Simulation summary

Calculations on LaBi (Fm-3m) with HSE (remark: doubtful: it includes the strain energy of another functional's geometry) yield a formation energy from the elements of -1.3 eV per atom. In the lab, it shows a formation enthalpy of -53 kcal/mol (NaCl type).

Calculations on BeHg3Te4 (I-42m) with GGA-PBEsol yield a cell volume per atom of 31 Å³/atom.

Calculations on Ni$_{2}$CeMgP$_{2}$ (No. 164) with r²SCAN (remark: without LO-TO splitting) yield a maximum zone-center phonon frequency (no LO-TO splitting) of 340 cm^-1.

With r²SCAN, we obtain for TiIr (P4/mmm) (-0.8% uniaxial strain along [110]) an average lateral strain of 0.300 %.

With HSE12, we obtain for Sb2O2Te (I4/mmm) (remark: doubtful) a calculated energy gap of 0.3 eV.

With r²SCAN, we obtain for Sc4PAsBi2 (Imma) (C2/m order with 46% unlike pairs) a mass density of 6.305 g/cm3, a mean nearest-neighbour distance of 2.786 angstrom, a length of lattice vector a of 8.046 angstrom, a cell parameter along the b axis of 8.080 angstrom and a lattice parameter c of 11.40 angstrom.

Calculations on Ga3AlSe2S2 (P3m1) (+1.2% uniaxial strain along [1-100]) with HSE06+D3 yield a cell volume per atom of 24 Å³/atom.

With GGA-PBEsol, we obtain for potassium gold(III) chloride (No. 14) (+2.4% [010] uniaxial strain, lateral dimensions fixed) an electron band mass of 0.93 m₀.

Calculations on copper(I) dicyanamide (No. 62) ((001)-plane biaxial strain: -2%) with r²SCAN (remark: doubtful) yield an electron band mass of 0.69 m₀.

Calculations on Al$_{5}$CoRh$_{4}$ (No. 123) with SevenNet-0 (machine-learned potential) yield a bulk modulus K of 188 GPa.

Calculations on PdPt$_{2}$Fe$_{3}$Mn$_{2}$ (No. 25) with r²SCAN (remark: not the ground state; doubtful: it relaxed to a cell whose proportions differ from the given one's by over 8%; without LO-TO splitting) yield a maximum zone-center phonon frequency (no LO-TO splitting) of 278 cm^-1.

Calculations on Al$_{6}$N$_{5}$As (No. 146) ((0001)-plane biaxial strain: +0.5%) with HSE yield a calculated energy gap of 3.2 eV.

Calculations on C$_{8}$H$_{6}$Te$_{2}$ (No. 14) with HSE06+D3(BJ) yield a bulk modulus K of 11 GPa.

With r²SCAN, we obtain for Al$_{2}$Cr$_{3}$NbC$_{2}$ (No. 156) a length of lattice vector a of 2.905 angstrom, a lattice parameter c of 12.97 angstrom, a mass density of 5.727 g/cm3 and a mean nearest-neighbour distance of 2.160 angstrom.

With PET-OMat-S (machine-learned potential), we obtain for Fe$_{6}$ReGe$_{6}$ (No. 191) a lowest zone-center optical phonon frequency (negative if imaginary) of 52.97 cm^-1.

Calculations on rhombohedral Sb2Te3 (R-3m) (+2.4% shear strain between [11-20] and [1-100]) with evGW0@r²SCAN yield a calculated energy gap of 0.3 eV. Measurements on unstrained Sb2Te3 (R-3m) find a band gap of 0.28 eV.